Q: What does PET-OMat-S (machine-learned potential) give for CrFeCu4Ge2 in R-3m?
A: The enthalpy of formation is 0.2 eV/atom.

Q: What does DFT-PBE give for ordered Ba1.5Sr0.5ZrPbO6 in I4mm (remark: doubtful)?
A: The orientationally averaged effective hole mass (harmonic average) is 1.102 m_0.

Q: What does GW (G0W0@PBEsol) give for ordered Ge0.5Si0.5O2 in Cmmm?
A: The calculated band gap is 5.1 eV.

Q: What does DFT-PBE give for V2IrNiSi2 in R3m (lattice fixed to that of V2CoNiSi2)?
A: The magnetic moment is 0.1 μB per atom.

Task: estimate the DFT-PBE result for ordered Hf0.5Ti0.5VO4 in Cmm2.
Answer: density of states within about 0.4 eV of the Fermi energy 0.358 states/eV per atom and largest single-site spin moment (m_max) 1.195 μB

Task: estimate the DFT-PBE result for phenacite-type germanium nitride (remark: doubtful).
Answer: orientationally averaged effective hole mass (harmonic average) 6.058 m_0

Q: What does DFT-PBEsol give for sphalerite (zinc sulfide) (+1% equibiaxial strain in (001))?
A: The average volume per atom is 19 Å3/atom.
Experimentally, unstrained ZnS (F-43m) has a volume of 19.78 Å³/atom (diffraction).

Q: What does SCAN give for ordered In0.25Ga0.75P in P3m1?
A: The calculated band gap is 1.0 eV.

Task: estimate the DFT-r2SCAN result for Mg4TeSe3 in R3m (-3% biaxial strain in the (0001) plane, other dimensions held).
Answer: conduction-band effective mass 0.22 m_0

Q: What does PBE+D3(BJ) give for orthorhombic tridymite (silica) in C222_1 (remark: doubtful: it includes the strain energy of another functional's geometry)?
A: The enthalpy of formation is -2.6 eV/atom.
In the lab, SiO2 (α-tridymite) shows a formation enthalpy of -909.06 kJ/mol (298 K).

Q: What does r2SCAN+D3(BJ)-ATM give for Mo4Se5Te3 in Pm (remark: doubtful)?
A: The average ε∞ is 13.79 and the direction-averaged n(0) is 3.714.

Q: What does DFT (LDA) give for TaWS3Se in P3m1 (-2% equibiaxial strain in (0001))?
A: The density of states within about 0.2 eV of the Fermi energy is 0.454 states/eV per atom.